Simulation summary

Calculations on V3Rh3Ir2 (space group Immm) with r²SCAN yield a formation energy of -0.43 eV/atom.
With r²SCAN, we obtain for Hf2NbGa2 (space group P4/mbm, No. 127) a resistivity times mean free path along worst axis of 17.8 ×10⁻¹⁶ Ω m².
Calculations on NpSbTe (space group P4/nmm) with r²SCAN+rVV10 yield a theoretical band gap with spin-orbit coupling of 0.00 eV.
With r²SCAN, we obtain for La2Cu4Al5 (space group Fmmm, No. 69) an electrons per atom (filled shells, Al 3p) of 2.4 and a band centre from the Fermi level (filled shells, Al 3p) of -3.10 eV.
With r²SCAN, we obtain for EuNi12B6 (space group R-3m, No. 166) a bulk modulus of 194 GPa.
With r²SCAN, we obtain for MgAu4Zn2Sn (space group R-3m) an electrons per atom (filled shells, Sn 5p) of 3.0 and a band centre from the Fermi level (filled shells, Sn 5p) of -3.48 eV.
Calculations on Pt3Ga5Ge (space group C2/c, No. 15) with r²SCAN yield a mean Bader charge (Pt) of -1.33 e, a mean Bader charge (Ga) of 0.70 e and a mean Bader charge (Ge) of 0.48 e.
With r²SCAN+rVV10 shifted to the HSE06 gap, we obtain for C15H9BrN2O (space group P-1, No. 2) a refractive index at 589 nm (at 35° from b) of 1.56, a refractive index at 589 nm (at 35° from a) of 1.95 and a refractive index at 589 nm (at 39° from c) of 2.58.
Calculations on Sr3Cu2Cd2Sb4 (space group P-3m1, No. 164) with r²SCAN+rVV10 yield a distance to the next valence band of 0.00 eV.
Calculations on BaSrMgRh (space group R3m, No. 160) with r²SCAN+rVV10 yield an absorption of a small sphere in water (400 to 700 nm) of 29 μm²/μm³ and an absorption of a small sphere in water (700 to 1350 nm) of 8.2 μm²/μm³.
Calculations on Ni2PdZn8 (space group C2/m, No. 12) with r²SCAN yield an absorption of a small sphere in water (400 to 700 nm) of 16 μm²/μm³ and an absorption of a small sphere in water (700 to 1350 nm) of 4.5 μm²/μm³.
With r²SCAN, we obtain for AuSn5 (space group Cmmm, No. 65) a nearest neighbours (Au–Sn) of 2.95 Å and a nearest neighbours (Sn–Sn) of 3.20 Å.
With r²SCAN, we obtain for Y6Ir2In (space group Immm) a states at Fermi level with spin-orbit coupling of 0.72 per eV per atom.
Calculations on D0a NbPt3 with r²SCAN yield an absorption of a small sphere in water (400 to 700 nm) of 6.9 μm²/μm³ and an absorption of a small sphere in water (700 to 1350 nm) of 3.4 μm²/μm³.
With r²SCAN, we obtain for Mg5Rh2Pd (space group Pbam, No. 55) a reflectance (450 nm) of 56 %, a reflectance (550 nm) of 54 %, a reflectance (633 nm) of 52 % and a reflectance (650 nm) of 51 %.
Calculations on NbPd12Cu3 (space group P4/mmm) with r²SCAN yield an absorption of a small sphere in water (400 to 700 nm) of 14 μm²/μm³ and an absorption of a small sphere in water (700 to 1350 nm) of 3.3 μm²/μm³.
Calculations on Ba2ZrNbO6 (space group Fm-3m, No. 225) with r²SCAN yield a shear modulus of 95.7 GPa, a Young's modulus of 243 GPa, a Poisson ratio of 0.27, a density of 6.44 g/cm³, a hydrostatic bulk modulus of 174 GPa and a universal anisotropy index of 0.17.
With r²SCAN, we obtain for ordered Sr0.5Ca0.5TiN2 (space group P4mm, No. 99) an electron effective mass of 0.34 m_e.
With r²SCAN, we obtain for Ba2Zn2Sn3 (space group Cmcm, No. 63) an electrons per atom (filled shells, Ba 5p) of 6.0, a band centre from the Fermi level (filled shells, Ba 5p) of -13.85 eV, an electrons per atom (filled shells, Zn 3d) of 10, a band centre from the Fermi level (filled shells, Zn 3d) of -7.64 eV, an electrons per atom (filled shells, Sn 5s) of 1.6 and a band centre from the Fermi level (filled shells, Sn 5s) of -7.36 eV.
With r²SCAN, we obtain for Ni4AlSi3 (space group R3, No. 146) a states at the Fermi level of 0.24 per eV per atom.
With r²SCAN, we obtain for HfCu8In3 (space group R3m) a nearest neighbours (Cu–Cu) of 2.48 Å, a nearest neighbours (Cu–In) of 2.91 Å and a nearest neighbours (Hf–Cu) of 2.91 Å.
With r²SCAN+rVV10, we obtain for CaLaY2As4 (space group P2/m, No. 10) an absorption of a small sphere in water (400 to 700 nm) of 16 μm²/μm³ and an absorption of a small sphere in water (700 to 1350 nm) of 11 μm²/μm³.
Calculations on Li2MoO3(TeO3) (space group P2_1/c, No. 14) with r²SCAN yield a mean Bader charge (Li) of 0.91 e, a mean Bader charge (Mo) of 2.79 e, a mean Bader charge (Te) of 2.39 e and a mean Bader charge (O) of -1.17 e.
With r²SCAN, we obtain for La2MgGa3Al4 (space group P-4m2, No. 115) a resistivity times mean free path along worst axis of 19.6 ×10⁻¹⁶ Ω m².
In experiments on SrPd2P2 (I4/mmm), the volume is 17.48 Å³/atom (diffraction). With r²SCAN, we obtain for SrPd2P2 (space group P4/mmm) a volume of 17.9 Å³/atom.
With r²SCAN, we obtain for Dy2TiO5 (space group Pnma) a bulk over shear modulus of 2.08, a longitudinal sound speed of 5.95 km/s, a transverse sound speed of 3.22 km/s, a mean sound speed of 3.59 km/s, a Debye temperature of 451 K and a minimum lattice thermal conductivity of 1.2 W/(m K).
As measured, Sr2CaWO6 (P21/c) has a volume of 13.84 Å³/atom (293 K, diffraction). Calculations on Sr2CaWO6 (space group C2/m, No. 12) with r²SCAN yield a volume of 13.9 Å³/atom.
With r²SCAN, we obtain for Ni4ZnSn (space group C2/m, No. 12) a field gradient Vzz (Zn) of 3.94 ×10²¹ V/m², a field gradient's asymmetry (Zn) of 0.04, a quadrupole coupling size (Zn) of 11.6 MHz, a highest NQR line (Zn) of 3.49 MHz, a field gradient Vzz (Sn) of 7.57 ×10²¹ V/m² and a field gradient's asymmetry (Sn) of 0.80.
Calculations on Ag2Rh3O8 (space group C2/m) with r²SCAN yield a states at the Fermi level of 0.56 per eV per atom.
Calculations on PrIr4B4 (space group P4_2/n, No. 86) with r²SCAN yield a colour CIELAB (L*) of 75, a colour CIELAB (a*) of 0.00, a colour CIELAB (b*) of 3 and a colour CIELAB (C*) of 3.
Calculations on BaSrZn2Si2 (space group P-3m1) with r²SCAN yield a mean Bader charge (Ba) of 1.25 e, a mean Bader charge (Sr) of 1.40 e, a mean Bader charge (Zn) of -0.18 e and a mean Bader charge (Si) of -1.14 e.
With r²SCAN, we obtain for Y3IrCu2Al3 (space group P-62m, No. 189) a shear modulus of 34.7 GPa, a Young's modulus of 92.6 GPa, a Poisson ratio of 0.33, a density of 6.38 g/cm³, a hydrostatic bulk modulus of 93.3 GPa and a universal anisotropy index of 0.43.